First-principles data

Formula  Space group  Case  Functional  Remark  Result  experiment
HgZnSSe  No. 156  -  Stillinger-Weber (force field)  -  volume 23.8 Å³ per atom  -
Li₅AgCl₆  No. 12  -  PBE  -  hole mass (harmonic mean over directions) 1.728 m_e  -
Bi₂InSbS₆  No. 160  -  LDA  -  hole mass (harmonic mean over directions) 0.428 m_e  -
TiNbSi₂  No. 225  -  PBEsol  -  volume 15.0 Å³ per atom  -
EuNb2O6  P4/mmm  +1% uniaxial strain along [001]  PBEsol  -  magnetic moment 0.74 μB per atom  -
Ge₃Sb₄  No. 176  -  PET-OMAD-S (machine-learned potential)  -  elastic constant C44 12.98 GPa; Poisson's ratio (Hill average) 0.347; longitudinal speed of sound in a polycrystal 2.865 km/s; transverse speed of sound in a polycrystal 1.386 km/s; elastic Debye temperature 145.7 K  -
Zr₃SSe₂Te₃  -  2D sheet  rev-vdW-DF2  -  theoretical band gap 0.00 eV  -
ZnS  No. 156  ε_[0001] = -1.2%, uniaxial  SevenNet-0 (machine-learned potential)  -  volume 20.1 Å³ per atom  unstrained ZnS (16-layer polytype, P63mc): volume 19.78 Å³/atom (diffraction)
corundum V₂O₃  No. 167  applied [112̄0]–[11̄00] shear of +1.5%  PBEsol  -  magnetic moment 0.44 μB per atom  -
K₂AgFeH₆  No. 123  -  PET-OMat-S (machine-learned potential)  -  formation energy 0.01 eV per atom  -
HfZr3O8  Pm  -1.2% biaxial strain in the (001) plane  PBEsol  doubtful  electron effective mass 1.91 electron masses  -
wurtzite GaN  -  +3.6% isotropic strain within the (112̄0) plane  PBEsol  doubtful  mean electronic relative permittivity 6.327; long-wavelength refractive index (mean over directions) 2.515  unstrained GaN (hexagonal, P63mc): electronic permittivity 5.35 (298 K); unstrained GaN (wurtzite, P63mc): refractive index 2.5 (298 K, near band gap energy)
rutile-type ZnF₂  -  -  PBEsol  -  theoretical band gap 3.45 eV  band gap 7.0 eV
TiWGe  No. 189  pressurized to 6 GPa  PBE  -  volume 15.4 Å³ per atom  -
Heusler LiAg₂Sn  -  -  PET-MAD-S 1.6 (machine-learned potential)  -  volume 18.1 Å³ per atom  volume 17.90 Å³/atom (293 K, diffraction)
SnGe₂Si₃N₈  No. 6  -1.2% isotropic strain within the (010) plane  PBE  -  energy relative to the unstrained cell 3.959 meV/atom; mean in-plane stress, positive in tension -4.323 GPa  -
TlGaSeTe  Fmmm  +1.6% uniaxial strain along [100], other dimensions held  PW91  doubtful: the k-points may have missed a band edge, or a crossing of bands  theoretical band gap 0.40 eV  -
Sr2Hg2CTe  P-6  at 1 GPa  PBE  -  density of states within about 0.4 eV of the Fermi level 0.290 states/eV per atom  -
CuAu-ordered In₀.₅Ga₀.₅Sb  -  ε_[110] = -2%, uniaxial  PBEsol  -  mean transverse strain 0.701 %  -
Sm₂CrAlO₆  No. 123  pressurized to 4.5 GPa  PBE  -  lattice constant a 3.766 Å; lattice constant c 7.568 Å; density 7.359 g/cm³; mean distance to the nearest neighbour 2.030 Å; mean distance from the Cr site to its 6 nearest neighbours 1.891 Å  -
SrFeNO₂  No. 123  +1% isotropic strain within the (001) plane  SevenNet-0 (machine-learned potential)  -  volume 12.2 Å³ per atom  -
ordered Cd₀.₅Hg₀.₅S  No. 5  -  PBE  -  mean distance from the S site to its first shell of neighbours 2.650 Å  -
NbWCr₂N₂  No. 99  -  PBE  -  lattice constant a 2.999 Å; lattice constant c 7.332 Å; density 10.29 g/cm³; mean distance to the nearest neighbour 2.067 Å  -
beta-Si₃N₄  -  pressurized to 16 GPa  PBE  -  volume 10.1 Å³ per atom  Si3N4 (P63/m) at ambient pressure: volume 10.39 Å³/atom (200 K, diffraction)